crystal; symmetry; system; theory; remark; result; lab value
orthorhombic ordered Hf0.25Ti0.75Si; Pmmm; +1% [010] uniaxial strain; DFT (PBEsol); -; "lattice constant a 3.667 Å; lattice constant b 4.277 Å; lattice constant c 7.601 Å; density 6.051 g/cm³; mean distance to the nearest neighbour 2.621 Å; shortest distance from Si to its first shell of neighbours 2.591 Å"; -
MgZnCd2O4; Cmc21; -2.4% biaxial strain in the (010) plane; r2SCAN meta-GGA; -; "energy relative to the unstrained cell 6.201 meV/atom; mean in-plane stress, positive in tension -2.841 GPa"; -
tetragonal GdVO4; I41/amd; under biaxial strain of -2% in the (110) plane; DFT (PBE); -; strain normal to the (110) plane 2.698 %; -
trigonal CaAl2Ge2; P-3m1; -; DFT (PBEsol); -; "density of states within about 0.2 eV of the Fermi level 0.124 states/eV per atom; Drude plasma energy (mean over directions) 2.069 eV; Drude plasma energy (in the basal plane) 2.294 eV; Drude plasma energy (along c) 1.522 eV; resistivity times mean free path, ρλ (mean over directions) 61.92 10⁻¹⁶ Ω m²; resistivity times mean free path, ρλ (in the basal plane) 52.09 10⁻¹⁶ Ω m²"; -
orthorhombic Cd3SeTe2; Imm2; -; DFT-LDA; -; calculated band gap 0.24 eV; -
Ba2CoIn2O6; Cm; -; PBE+U; -; volume 16.5 Å³/atom; -
tetragonal ordered Ga0.4Al0.6P; I-4m2; under an applied pressure of 6 GPa; DFT (PBE); without LO-TO splitting; highest zone-center phonon 489 cm-1; -
BaFe2P2I2; C2/m; on the lattice of BaFe2P2Br2; PBEsol+U; -; "density of states within about 0.2 eV of the Fermi level 0.285 states/eV per atom; spin polarisation near the Fermi level 39.08 %; largest spin moment on one atom 2.305 μB"; -
cubic BaTiO3; Pm-3m; at 4 GPa, started as I4/mcm; DFT (PBEsol); -; bulk modulus 198 GPa; BaTiO3 (cubic perovskite, Pm-3m) at ambient pressure: bulk modulus 200 GPa
triclinic Li2VMo2O8; P1; -; PBE+U; -; volume 10.7 Å³/atom; -
tetragonal BaH2GeO4; I-42d; -; r2SCAN meta-GGA; -; "density 4.513 g/cm³; mean distance to the nearest neighbour 1.473 Å; lattice constant a 7.588 Å; lattice constant c 7.055 Å; mean distance from the Ba site to its 8 nearest neighbours 2.800 Å"; -
orthorhombic ZrSiO4; Imm2; -; rigid-ion Morse (force field); -; volume 25.1 Å³/atom; ZrSiO4 (I41/amd): volume 10.86 Å³/atom (diffraction)